Calculated properties

We ran r2SCAN+U on Rb13Fe17O32 in P1 and found that its V/N is 17 Å³ per atom.
We ran DFT-r2SCAN on Mo3N4 in Cmc21 and found that its V/N is 11 Å³ per atom.
We ran DFT-r2SCAN on trigonal In4 N5 Y1 in P3m1 and found that its V/N is 15 Å³ per atom.
We ran r2SCAN+rVV10 on monoclinic Cu1 O3 Sn2 in P2_1/c and found that its V/N is 14 Å³ per atom.
When monoclinic In1 O3 Sb1 in C2/c is calculated with r2SCAN+rVV10, the V/N is 14 Å³ per atom.
We ran SCAN on hexagonal Ba5 Mo2 O15 Tc3 in P6_3/mmc and found that its V/N is 13 Å³ per atom.
When cubic lithium astatide (LiAt) in F-43m is calculated with r2SCAN+rVV10, the V/N is 35 Å³ per atom.
When ThMn4Sb12 in Im-3 is calculated with DFT-r2SCAN, the V/N is 26 Å³ per atom.
We ran DFT-r2SCAN on YScZrO5 in P-1 and found that its V/N is 13 Å³ per atom.
We ran DFT-r2SCAN on monoclinic Ca1 Ge2 Hf1 in P2_1/m and found that its V/N is 22 Å³ per atom.
We ran r2SCAN+rVV10 on orthorhombic S1 Te2 Y2 in Immm and found that its V/N is 31 Å³ per atom.
When hexagonal Ba3 In1 Sb4 Y1 in P6_3mc is calculated with DFT-r2SCAN, the V/N is 37 Å³ per atom.
When gaspéite (nickel(II) carbonate) is calculated with r2SCAN+U, the V/N is 9 Å³ per atom. Experimentally, it has a volume of 8.98 Å³/atom (diffraction).
We ran r2SCAN+U on rhombohedral Mg1 O2 V1 in R-3m and found that its V/N is 10 Å³ per atom.
When monoclinic As1 Fe2 O5 in P2_1/c is calculated with r2SCAN+U, the V/N is 13 Å³ per atom.
We ran r2SCAN+rVV10 on orthorhombic Ag4 Se1 in Cmcm and found that its V/N is 18 Å³ per atom.
When tetragonal Ag22 Cd14 S9 Zn8 in P-4m2 is calculated with DFT-r2SCAN, the V/N is 19 Å³ per atom.
When orthorhombic Cu3 P2 Ti1 in Pmc2_1 is calculated with r2SCAN+rVV10, the V/N is 13 Å³ per atom.
We ran r2SCAN+rVV10 on triclinic O1 Pt1 Sn1 in P-1 and found that its V/N is 15 Å³ per atom.
We ran DFT-r2SCAN on trigonal In1 N2 Ti1 W1 in P-3m1 (no spin) and found that its V/N is 13 Å³ per atom.
When trigonal Se5 Sn1 Zr2 in P3m1 is calculated with r2SCAN+rVV10, the V/N is 27 Å³ per atom.
When orthorhombic Sn1 Te4 Zn2 in Pmn2_1 is calculated with r2SCAN+rVV10, the V/N is 32 Å³ per atom.
We ran DFT-PBEsol on hexagonal C1 Cr1 In1 Mo1 in P-6m2 and found that its V/N is 13 Å³ per atom.
When Mo2O5 in Pmmn is calculated with r2SCAN+U, the V/N is 14 Å³ per atom.